Within hybrid DFT (HSE06), monoclinic Ga4AlN3P2 in C2, monoclinic is found to have a theoretical electronic band gap of 2.41 eV.
a hexagonal TaRuCo(10-10) slab in P63/mmc, hexagonal (14.6 Å slab) was studied in MACE-MPA-0 (machine-learned potential), where its specific surface energy equals 2.77 J m⁻².
Within N12, tetragonal IrRhNi2Al4 in P4/mmm, tetragonal (remark: doubtful: it includes the strain energy of another functional's geometry) is found to have a ΔH_f of -0.85 eV/atom.
Within hybrid DFT (HSE06), monoclinic Nb2Pt2Ag3Pd5 in Cm, monoclinic is found to have a ΔH_f of -0.35 eV/atom.
monoclinic ZrNbNiP in P21/m, monoclinic was studied in DFT (PBEsol), where its elastic Debye temperature θ_D equals 497.2 K.
Within DFT (PBEsol), the point defect Ca(i)^{0} in trigonal CaLaAl2Si2 in P-3m1, trigonal (relative to the pure elements, supercell of 24 atoms) is found to have a formation energy of 2.08 eV.
Within PET-OMat-S (machine-learned potential), a neutral Si-on-Pt antisite (next to 4 Si) in Sc3Pt7Si4 in P-1 (28-atom cell, from the pure elements) is found to have a formation energy of 2.16 eV.
Experimentally, WB2 (P6/mmm) has a volume of 8.03 Å³/atom (diffraction). WB2 in R-3m was studied in PET-OMat-S (machine-learned potential), where its V/N equals 9.6 Å³ per atom.
Ga2NP in Cm was studied in DFT (PBEsol), where its DOS near E_F (about ±0.4 eV) equals 0.031 states/eV per atom.
monoclinic LaYbH2O4 in Pm, monoclinic was studied in MACE-MPA-0+D3(BJ) (machine-learned potential), where its V/N equals 12.0 Å³ per atom.
Within hybrid DFT (HSE06), tetragonal CaMgLaAg in P4mm, tetragonal (remark: doubtful: it includes the strain energy of another functional's geometry) is found to have a ΔH_f of -0.19 eV/atom.
The point defect Mn(Ni) in hexagonal Mg2Sc3Ni3 in P63/mcm, hexagonal (substituted fraction x = 1/12) was studied in HSE12s, where its DOS near E_F (about ±0.4 eV) equals 0.609 states/eV per atom, its spin polarisation near the Fermi level equals -7.84 %, its M_tot per cell equals 5.015 μB and its maximum local spin moment equals 4.439 μB.
Within RPA@r2SCAN, orthorhombic Y2Co3RhB4C2 in C222, orthorhombic is found to have an excess enthalpy over a mechanical mixture of I4/mmm YRh2B2C and I4/mmm YCo2B2C of -3.845 meV atom⁻¹.
a monoclinic Na3VBr6(100) slab in C2, monoclinic (10.1 Å slab) was studied in PET-OMat-S (machine-learned potential) (remark: doubtful: the cells may differ in a second way, such as a distortion that only some of them made, so their differences needn't come from the stated change), where its specific surface energy equals 0.09 J m⁻².
Within DFT (PBEsol), a tetragonal K2NaSbO4(100) slab in I-4, tetragonal (15.3 Å slab) is found to have an average nearest-neighbor distance of 2.129 Å, a distance between the top and bottom atomic planes of the slab of 13.87 Å and a minimum interatomic distance of 1.876 Å.
The point defect Ni(Al)^{0} in cubic UNi4Al in F-43m, cubic (simulation box of 24 atoms) was studied in AM05, where its DOS near E_F (about ±0.4 eV) equals 1.372 states/eV per atom.
Within SevenNet-l3i5 (machine-learned potential), a cubic CrMn2Si(110) slab in Fm-3m, cubic (9.8 Å slab) is found to have a specific surface energy of 2.25 J m⁻².
The (001) surface of SrSeO4 in P21/c (10.4 Å film) was studied in hybrid DFT (HSE06), where its conduction band minimum below the vacuum level equals 2.81 eV.
Within DFT-LDA, tetragonal Ba2HfO4 in I4/mmm, tetragonal (remark: doubtful: it includes the strain energy of another functional's geometry) is found to have a ΔH_f of -3.64 eV/atom.
Within hybrid DFT (HSE06), a monoclinic Ta4Nb2C5(110) slab in C2/m, monoclinic (9.0 Å slab) (remark: doubtful: it includes the strain energy of another functional's geometry) is found to have a specific surface energy of 3.09 J m⁻².
Within DFT (PBEsol), a tetragonal YbPb(110) slab in P4/mmm, tetragonal (5.0 Å slab) is found to have a workfunction of 2.98 eV.
a tetragonal CaIn2Ga2(100) slab in I4/mmm, tetragonal (4.6 Å slab) was studied in HISS (remark: doubtful), where its DOS near E_F (about ±0.2 eV) equals 0.384 states/eV per atom.
Within MACE-MPA-0 (machine-learned potential), Cd substituting for In (next to 1 P and 3 Sb) in InGaPSb in Cm (1 in 9) is found to have a substitution energy E_sub of 0.17 eV.
The point defect V(S)^{0} (next to 3 Mo) in monoclinic NbMo3S3Se5 in Cm, monoclinic (simulation box of 24 atoms) was studied in r2SCAN+rVV10, where its DOS near E_F (about ±0.4 eV) equals 0.355 states/eV per atom.